Calculated properties

According to DFT (PBE), C54 TiSi2 (Fddd) (+2.4% uniaxial strain along [100], other dimensions held) has a D(E) averaged from about 0.2 eV below to about 0.2 eV above EF of 0.354 states/eV per atom.
According to DFT (PBE), Ba2SrPbHf4O12 (I4/mmm, No. 139) has a volume per atom of 15 A^3/atom.
According to DFT (PBE), Ni3Zn3Sn2 (Pmm2, No. 25) (-2% uniaxial strain parallel to [001]) has an a-axis lattice constant of 4.396 angstrom, a b lattice parameter of 5.714 angstrom, a c of 4.801 angstrom, a density ρ of 8.394 g/cm3, a mean nearest-neighbour (NN) spacing of 2.569 angstrom and a min. Ni–1NN distance of 2.491 angstrom.
At the DFT (PBE) level, CdZnSn2O6 (R3, No. 146) shows a volume per atom of 13 A^3/atom.
According to MACE-MPA-0 (machine-learned potential), WMoO4 (P-421m, No. 113) (remark: doubtful: it relaxed to a cell whose proportions differ from the given one's by over 8%) has a GH of 68.35 GPa, an E_Hill of 184.7 GPa, a c11 of 232.1 GPa, a c12 of 171.8 GPa, a c13 of 182.3 GPa and a c33 of 389.0 GPa.
At the DFT (PBEsol) level, fluorite-type magnesium fluoride shows a volume per atom of 10 A^3/atom. When MgF2 (P42/mnm) is measured, the volume is 10.88 Å³/atom (diffraction).
At the PET-OMat-S (machine-learned potential) level, CdZn3Se4 (P3m1, No. 156) shows a volume per atom of 25 A^3/atom.
At the DFT (PBE) level, MgHgSe2 (P63mc, No. 186) shows a calculated Eg^dir of 0.249 eV.
According to DFT (PBEsol), Y2InGaO6 (P-6m2, No. 187) has a volume per atom of 13 A^3/atom.
At the PW91 level, europium iron arsenide (EuFe2As2) (I4/mmm, No. 139) shows a calculated electronic band gap of 0.0 eV. In experiments on it, the band gap is 0 eV (tetragonal ThCr2Si2-type, metallic, no gap).
At the PET-MAD-S 1.6+D3(BJ) (machine-learned potential) level, InBNP (P3m1, No. 156) (-1.6% biaxial strain parallel to (0001)) shows a strain-induced change in total energy of 6.772 meV atom⁻¹ and a ⟨σ∥⟩ (tension positive) of -5.175 GPa.
At the HSE06@PBE level, double perovskite barium magnesium tungstate (-1.6% biaxial strain parallel to (001)) shows a calculated Eg^dir of 4.741 eV.